Computed values

1. orthorhombic Ni2CuSn in Ama2, orthorhombic: PBE cell volume per atom 13.6 Å³/atom [experimental value: Ni2CuSn (Fm-3m): volume = 13.05 Å³/atom (diffraction)]
2. C14 ZrMn2 in P63/mmc, (10-10) surface, 4.2 Å film: r2SCAN+rVV10 DOS within ~0.2 eV of EF 0.797 states/eV per atom, near-EF spin polarization -24.89 %, maximum spin magnetic moment on a single atom 3.547 μB
3. Pt2GeSi in Pmma, (100) surface, 9.9 Å film: LDA (remark: doubtful: it includes the strain energy of another functional's geometry) surface energy per unit area 1.07 J/m2
4. rhombohedral GeSb2Se2Te2 in R3m, rhombohedral, free-standing 2D crystal, 1 layer thick: PBEsol (remark: doubtful) VBM depth below vacuum 5.74 eV
5. α-cristobalite SiO2(001) surface in P4_12_12, tetragonal, d_slab = 8.8 Å: PBE nearest-neighbor distance averaged over all atoms 1.607 Å, distance between the top and bottom atomic planes of the slab 8.114 Å, minimum interatomic distance 1.533 Å
6. monoclinic ZrSe3 in P2_1/m, monoclinic, free-standing 2D crystal, number of layers: 2: r2SCAN+D3(BJ) VBM depth below vacuum 5.60 eV
7. tetragonal ordered Sc0.5Al0.5YN2 in P-42m, tetragonal, v_Y^0 center, 32-atom supercell: LDA (remark: doubtful: the moment doesn't fit the electron count, so bands are partly filled on this k-mesh) total magnetic moment per cell 2.648 μB, maximum spin magnetic moment on a single atom 0.322 μB
8. trigonal SnSi5C6 in P3m1, trigonal, B_Si center (site 5 of 5), sublattice concentration 1/20: r2SCAN theoretical largest Eg near the Fermi energy 1.588 eV, theoretical gap between the highest occupied and lowest unoccupied levels 0.000 eV
9. rhombohedral InSbSTe2 in R3m, rhombohedral, free-standing 2D crystal, 1 layer thick: HSE06@PBE theoretical lowest direct band-gap energy E_dir 1.400 eV
10. Hf3TiN4 in Cm: vdW-DF-cx theoretical band gap 0.00 eV
11. monoclinic TiPdSi2(010) surface in P2_1/m, monoclinic, d_slab = 3.5 Å: PBE workfunction 4.55 eV
12. CuPt-ordered Ga2PAs in R3m, Cd substituting for Ga (next to 3 As and 1 P), 1 in 14: LDA theoretical largest Eg near the Fermi energy 0.348 eV, theoretical gap between the highest occupied and lowest unoccupied levels 0.000 eV [experimental value: undoped Ga2PAs (alloy, F-43m): band gap = 2.0 eV (300 K)]